Benchmark for green phase BaEr2CuO5

Static dielectric constant
- calculated, r2SCAN, with PBEsol+U's ε∞: 17.9
- calculated, revPBE+D3: 20.1
- calculated, PBEsol: 20.4
- calculated, LDA: 20.6
- calculated, BLYP: 23.8
- lab: 13.5 (ceramic, at 11 GHz)

Volume
- calculated, r2SCAN+D3: 13.17 Å³/atom
- calculated, BLYP: 14.28 Å³/atom
- calculated, LDA: 12.63 Å³/atom
- calculated, PBEsol: 13.07 Å³/atom
- calculated, HSEsol: 12.91 Å³/atom
- calculated, r2SCAN0: 13.13 Å³/atom
- calculated, r2SCANh: 13.23 Å³/atom
- calculated, PBE: 13.7 Å³/atom
- calculated, r2SCAN: 13.31 Å³/atom
- calculated, HSE06+D3: 12.89 Å³/atom
- calculated, PBE0: 13.32 Å³/atom
- calculated, revPBE+D3: 13.39 Å³/atom
- calculated, HSE06: 13.32 Å³/atom
- calculated, RPBE: 14.18 Å³/atom
- lab: 13.40 Å³/atom (diffraction)
- lab: 13.53 Å³/atom (diffraction)